[LDA] KBiSn2O6 (Amm2), -1% uniaxial strain along [010]: directional harmonic mean hole mass ⟨1/mh*⟩⁻¹ = 1.596 mₑ
[EAM (force field)] CuPt (P4/mmm), +0.75% shear strain between [100] and [001]: strain energy Es = 0.200 meV atom⁻¹, shear stress = 0.642 GPa
[PET-MAD-S 1.6 (machine-learned potential)] CSi3 (P-4m2), strained +0.75% in shear between [100] and [001]: strain energy Es = 0.328 meV atom⁻¹, shear stress = 0.895 GPa
[PBEsol] CdMnS2 (Cm): electron effective mass m* = 0.27 mₑ
[MACE-MPA-0 (machine-learned potential)] NiPdGeSi (Pm), biaxially strained by +2% in the (100) plane: volume per atom = 14.6 Å³/atom
[PBEsol] AlN (aluminum nitride), lattice fixed to that of GaN: VRH shear modulus G = 115.2 GPa, Young's modulus E in the Hill approximation = 272.9 GPa, elastic modulus C11 = 318.2 GPa, elastic modulus C12 = 80.27 GPa, elastic modulus C13 = 49.21 GPa; vs expt.: unstrained AlN (P63mc): shear modulus 130 GPa (polycrystal, ultrasonic), C11 410.5 GPa (single crystal, 300 K), C12 149 GPa; unstrained AlN (hexagonal, P63mc): Young's modulus 345 GPa; unstrained AlN (wurtzite, P63mc): C13 99 GPa (298 K)
[PBEsol] ScHfCu2 (P4/mmm), +1% axial strain along [100] at fixed cross-section: average nearest-neighbour interatomic distance = 2.767 Å, shortest Cu–X distance (X in the first shell) = 2.747 Å, d_max from Cu to its first coordination shell = 3.368 Å
[PBE] PbCaSn2O6 (P4/mmm): electron effective mass m* = 0.23 mₑ